Simulation summary

Crystal  Space group  Case  Theory  Remark  Average volume per atom [A^3/atom]  expt.
NiCr5Te8  P2/m, monoclinic  -  r2SCAN meta-GGA  -  24.4  -
Ni3Cu5  Cmmm, orthorhombic  -  r2SCAN meta-GGA  -  11.0  -
IrSr6O  P-31m, trigonal  -  r²SCAN+rVV10  -  39.5  -
Mo3Cr3Ge2  R32, rhombohedral  -  PET-OMat-S (machine-learned potential)  -  13.7  -
rock-salt cadmium sulfide  -  under biaxial strain of +1.2% in the (111) plane  PET-MAD-S 1.6 (machine-learned potential)  -  20.5  unstrained CdS (F-43m): volume = 24.81 Å³/atom (diffraction)
SmRbO2  R-3m, rhombohedral  -  DFT (PBEsol)  -  17.6  volume = 18.23 Å³/atom (diffraction)
carbon disulfide  Cmce, orthorhombic  external pressure of 1 GPa  r²SCAN+D4  -  23.3  -
ordered In2Se0.5S0.5  R-3m, rhombohedral  -  HSE06 hybrid DFT  -  26.9  -
AuLa3N3  P4/mmm, tetragonal  +2.25% uniaxial strain parallel to [100]  HSE03+SOC  -  18.5  -
Al4NiLa2Ge2  I4/mmm, tetragonal  under biaxial strain of -1.2% in the (100) plane  r2SCAN meta-GGA  -  19.8  -
aluminum monoselenide  Fm-3m, cubic  -  DFT (PBEsol)  -  19.7  -
MnTlAgTe2  F222, orthorhombic  external pressure of 1 GPa  HSE06 hybrid DFT  -  28.8  -
Ga5CoU  P4/mmm, tetragonal  under biaxial strain of +1.5% in the (001) plane  DFT-LDA  -  16.3  unstrained Ga5CoU (P4/mmm): volume = 17.21 Å³/atom (diffraction)
Zn4InAlO7  P63/mmc  -2.4% uniaxial strain along [1-100]  MACE-MPA-0 (machine-learned potential)  -  11.9  -
LiPdSr2As2  Pmma, orthorhombic  -  MACE-MPA-0 (machine-learned potential)  -  23.6  -
tantalum carbide  P-62m, hexagonal  under biaxial strain of -2% in the (10-10) plane  MACE-MPA-0 (machine-learned potential)  -  12.1  unstrained TaC (Fm-3m): volume = 11.04 Å³/atom (diffraction)
AsOFCl2  P21/c  -  rev-vdW-DF2  -  22.8  -
GaHf2N  P63/mmc, hexagonal  -  DFT (PBEsol)  -  15.1  -
PbCu3Pd4  I4/mmm, tetragonal  -  PET-MAD-S 1.6 (machine-learned potential)  -  14.7  -
TlZn7Ba2  P-4m2, tetragonal  -  r2SCAN meta-GGA  -  23.1  -
PtSn2S6  P-3m1, trigonal  -  vdW-DF-C09  doubtful: it relaxed to a cell whose proportions differ from the given one's by over 8%  20.5  -
PbHgSe2  Pmc21  -  r2SCAN meta-GGA  -  33.5  -
weberite-type NbLa3O7  Pnma, orthorhombic  under biaxial strain of -2.4% in the (100) plane  PET-OMat-S (machine-learned potential)  -  15.0  unstrained NbLa3O7 (Pnma): volume = 14.94 Å³/atom (diffraction)
MnSTe  F-43m, cubic  -  vdW-DF-cx  -  18.8  -
C6H6INO  P21, monoclinic  -  PET-OMAD-S+D3(BJ) (machine-learned potential)  -  10.6  -
delafossite silver indium oxide  -  -  ωB97X  -  15.0  volume = 14.63 Å³/atom (diffraction)
magnesium boron nitride  P4/mmm, tetragonal  under biaxial strain of -2% in the (001) plane  HSE06 hybrid DFT  -  10.3  unstrained Mg3BN3 (P63/mmc): volume = 12.46 Å³/atom (diffraction)
C10H6Te2  P-1  -  rVV10  doubtful: the cell isn't fully relaxed  12.6  volume = 13.11 Å³/atom (298 K, diffraction)
AlFeNaH6  P312, trigonal  -  PET-MAD-S 1.6 (machine-learned potential)  -  8.9  -
Ta3Hf2Cr3C8  P2/m, monoclinic  +1.5% uniaxial strain parallel to [001]  DFT (PBEsol)  -  10.4  -
CmPd3  Pm-3m  -  HSE12s  -  17.8  -
purple plague (AuAl2)  -  under biaxial strain of -1% in the (111) plane  DFT (PBEsol)  -  17.9  unstrained AuAl2 (Fm-3m): volume = 18.00 Å³/atom (diffraction)